Mn<sub>6</sub>Cd<sub>2</sub>CN (P4/mmm) by SevenNet-0 (machine-learned potential) -> cell volume per atom 12.9 Å3/atom
ordered BaS<sub>0.5</sub>Te<sub>0.5</sub> (R-3m), -1.5% (0001) biaxial strain by PET-OMAD-S+D3(BJ) (machine-learned potential) -> strain energy per atom 2.825 meV per atom, mean in-plane stress σ<sub>∥</sub> (positive = tensile) -0.866 GPa
KLaZr<sub>2</sub>O<sub>6</sub> (P4/mmm) by optB88-vdW -> cell volume per atom 14.3 Å3/atom
Sr2Pt5Zn5 (Amm2) by DFT-PBE -> density of states N(E) averaged over approximately E<sub>F</sub> ± 0.4 eV 0.384 states/eV per atom
MnP-type FeAs (Pnma), +2.4% biaxial strain in the (010) plane, other dimensions held by DFT-r2SCAN -> largest single-site spin moment (m<sub>max</sub>) 2.097 μB; vs observed: unstrained FeAs (orthorhombic MnP-type, Pnma): ordered moment 0.5 μB (powder, for Fe, 12 K, neutron diffraction)
Ag<sub>3</sub>Cu<sub>3</sub>SnSb (Pmm2), P = 4 GPa by PET-OMat-S (machine-learned potential) -> cell volume per atom 16.6 Å3/atom
HfCoPtSi2 (Cmme), on the lattice of HfCoNiSi2 by DFT-r2SCAN -> average nearest-neighbor distance 2.325 angstrom, average nearest-neighbor distance at the 4-coordinate Pt site 2.360 angstrom
CdSnO3 (R32) by PBE+D3(BJ) -> elastic modulus C<sub>33</sub> 185.8 GPa, elastic modulus C<sub>44</sub> 45.82 GPa, Poisson's ratio (Hill) 0.358, longitudinal sound velocity v<sub>l</sub> (polycrystalline) 5.416 km s⁻¹, polycrystalline transverse sound velocity 2.544 km s⁻¹, elastic Debye temperature θ<sub>D</sub> 359.6 K; vs observed: CdSnO3 (perovskite structure, Pnma): longitudinal speed of sound 6.33 km/s (polycrystal), transverse speed of sound 3.38 km/s (polycrystal)
ordered Ge<sub>0.625</sub>Si<sub>0.375</sub> (P3m1), uniaxially strained by +1% along [11-20] by DFT-PBE -> mean transverse strain ε<sub>trans</sub> -0.181 %
Fe<sub>4</sub>Co<sub>3</sub>Pt (P4/mmm), in the Fe<sub>4</sub>Co<sub>3</sub>Ni lattice by DFT (LDA) -> calculated electronic band gap 0.00 eV
ZnFeO<sub>2</sub> (P4/mmm) by DFT-PBEsol -> calculated electronic band gap 0.00 eV
In<sub>6</sub>PAs<sub>5</sub> (P3m1) by GFN1-xTB (tight binding) (remark: without LO-TO splitting) -> ω<sub>max</sub>(Γ) 335 cm-1
BaSrV<sub>4</sub>O<sub>8</sub> (P2<sub>1</sub>) by DFT-r2SCAN -> magnetic moment per atom 0.57 μ_B/atom
trigonal Li<sub>2</sub>ZrF<sub>6</sub>, +1% (0001) biaxial strain by SCAN (remark: doubtful) -> harmonic average of the effective mass of holes over crystal directions 2.169 m_e
K<sub>2</sub>NaYF<sub>6</sub> (Fm-3m) by DFT-r2SCAN -> electron band mass 0.56 m_e
Th (Fm-3m), started as I4/mmm by DFT-PBEsol -> density of states N(E) averaged over approximately E<sub>F</sub> ± 0.2 eV 1.282 states/eV per atom, ⟨v<sub>F</sub>⟩ 6.793 10⁵ m/s